According to PBEsol+D3, the CaMgC4(010) surface (Cm) (5.5 Å film) has a valence band maximum below the vacuum level of 5.92 eV.

According to rSCAN, the vacancy-ordered double perovskite Rb2SnBr6(111) surface (18.4 Å film) has a valence band maximum below the vacuum level of 6.67 eV.

According to r2SCAN, the scheelite-type LuVO4(001) surface (11.0 Å film) has a valence band maximum below the vacuum level of 7.75 eV.

According to SCAN, a sheet of ZnI2 (P42/nmc) (1 layer) has a valence band maximum below the vacuum level of 6.30 eV.

According to PBEsol+D3(BJ), a sheet of As2Sb2SeTe4S (remark: doubtful) has a valence band maximum below the vacuum level of 5.28 eV.

At the LDA level, a 2D sheet of WSeTe (P-3m1) (3 layers) (remark: doubtful) shows a valence band maximum below the vacuum level of 5.09 eV.

At the LDA level, a sheet of B4N3P (R-3m) (3 layers) (remark: doubtful) shows a valence band maximum below the vacuum level of 6.05 eV.

Experimentally, TlI (Cmcm) has an ionisation energy of 5.6 eV (p-type). According to r2SCAN, the CsCl-type TlI(110) surface (5.9 Å film) has a valence band maximum below the vacuum level of 5.77 eV.

At the WC level, a 2D sheet of MoSTe (R3m) (1 layer) (remark: doubtful) shows a valence band maximum below the vacuum level of 5.93 eV.

At the rev-vdW-DF2 level, a 2D sheet of W2S3Se (Pmc2_1) (2 layers) (remark: doubtful) shows a valence band maximum below the vacuum level of 5.73 eV.

According to PBE, the matlockite-type LaOCl(101) surface (14.2 Å film) has a valence band maximum below the vacuum level of 6.50 eV.

At the HSE06 level, the 3R-LaCuO2(11-20) surface (7.7 Å film) shows a valence band maximum below the vacuum level of 4.74 eV.

According to PBEsol, the Ga4AlP5(100) surface (Imm2) (5.8 Å film) has a valence band maximum below the vacuum level of 5.52 eV.

At the PBEsol level, the GaAlN2(11-20) surface (R3m) (7.8 Å film) shows a valence band maximum below the vacuum level of 5.66 eV.

At the SCAN level, the GaAl2Sb3(11-20) surface (P3m1) (8.7 Å film) shows a valence band maximum below the vacuum level of 4.94 eV.

At the LDA level, the (010) surface of Al3AsSb2 (Imm2) (12.7 Å film) shows a valence band maximum below the vacuum level of 5.09 eV.

At the r2SCAN level, the MnZn4Se5(11-20) surface (R3m) (6.1 Å film) shows a valence band maximum below the vacuum level of 5.49 eV.

According to HSE06@PBE, the (010) surface of monoclinic Ga2S3 (Cc) (13.1 Å film) has a valence band maximum below the vacuum level of 6.86 eV.

Measurements on SiO2 (amorphous) find an ionisation energy of 9.4 eV. According to HSE06@PBE, the (0001) surface of alpha-quartz SiO2 (P3221) (9.1 Å film) has a valence band maximum below the vacuum level of 9.76 eV.

At the WC level, the InBi(110) surface (F-43m) (9.7 Å film) shows a valence band maximum below the vacuum level of 4.00 eV.

At the PBE level, the SbPbAsO6(11-20) surface (P312) (5.2 Å film) shows a valence band maximum below the vacuum level of 6.71 eV.

Experiment gives C (graphene, P6/mmm) an ionisation energy of 4.6 eV (monolayer). At the rev-vdW-DF2 level, a 2D sheet of C (R-3m) (5 layers) shows a valence band maximum below the vacuum level of 4.48 eV.

As measured, the (110) surface of InP (F-43m) has an ionisation energy of 5.85 eV ((110) face, photoemission). According to PBEsol, the (110) surface of zinc-blende InP (F-43m) (4.2 Å film) has a valence band maximum below the vacuum level of 5.40 eV.

At the LDA level, the (110) surface of rock-salt PbSe (Fm-3m) (8.7 Å film) shows a valence band maximum below the vacuum level of 4.82 eV.

According to PBE, the Nb3N5(001) surface (Cmcm) (5.2 Å film) has a valence band maximum below the vacuum level of 5.39 eV.

At the r2SCAN+D3(BJ) level, a 2D sheet of Cu2WP2Cl2 (Fmm2) (2 layers) (remark: doubtful) shows a valence band maximum below the vacuum level of 3.74 eV.

According to rev-vdW-DF2, a 2D sheet of Sb4Se3Te3 (P2/m) (2 layers) has a valence band maximum below the vacuum level of 5.16 eV.

At the PBEsol level, the rock-salt RbF(001) surface (14.4 Å film) shows a valence band maximum below the vacuum level of 5.41 eV.

According to r2SCAN, a 2D sheet of NiPS3 (remark: not the ground state) has a valence band maximum below the vacuum level of 5.76 eV.

At the PBE level, the GeHfO4(010) surface (P2_1/m) (3.9 Å film) shows a valence band maximum below the vacuum level of 7.37 eV.

Measurements on ZnO (P63mc) find an ionisation energy of 7.7 eV (hole-blocking layer, quoted as HOMO level). At the HSE06@PBE level, the ZnO(110) surface (F-43m) (4.9 Å film) shows a valence band maximum below the vacuum level of 7.41 eV.

At the optB88-vdW level, a 2D sheet of TiPtSe3Te (Pm) (1 layer) (remark: doubtful) shows a valence band maximum below the vacuum level of 4.98 eV.